First-principles data

Na3Np2SbTe6 (space group No. 12) by hybrid DFT (HSE06) -> theoretical band gap 1.94 eV
UH2I2Cl2 (space group No. 12) by hybrid DFT (HSE06) -> theoretical band gap 3.00 eV
FrEuI3 (space group No. 63) by r2SCAN+rVV10 -> theoretical band gap 1.07 eV
YCuSnSe3 (space group No. 11) by hybrid DFT (HSE06) -> theoretical band gap 1.68 eV
K3Pr2SmO6 (space group C2/m) by DFT (r2SCAN) (remark: 4f levels left out) -> theoretical band gap 4.11 eV
GaTaO4 (space group Cmmm) by hybrid DFT (HSE06) -> theoretical band gap 3.63 eV [experiment: GaTaO4 (P2/c): band gap 4.61 eV (powder, diffuse reflectance)]
Ti3MnRh2Al3 (space group No. 189) by DFT (r2SCAN) -> theoretical band gap 0.00 eV
CeNiH4 (space group No. 11) by hybrid DFT (HSE06) -> theoretical band gap 0.69 eV
C32H28Br2CuN4 (space group No. 2) by hybrid DFT (HSE06) -> theoretical band gap 2.77 eV
half-Heusler GdPtSb by hybrid DFT (HSE06) -> theoretical band gap 0.78 eV
C4H14N2O6P2Zn2 (space group No. 14) by hybrid DFT (HSE06) -> theoretical band gap 7.07 eV
CeEr3S6 (space group No. 11) by hybrid DFT (HSE06) (remark: 4f levels left out) -> theoretical band gap 1.76 eV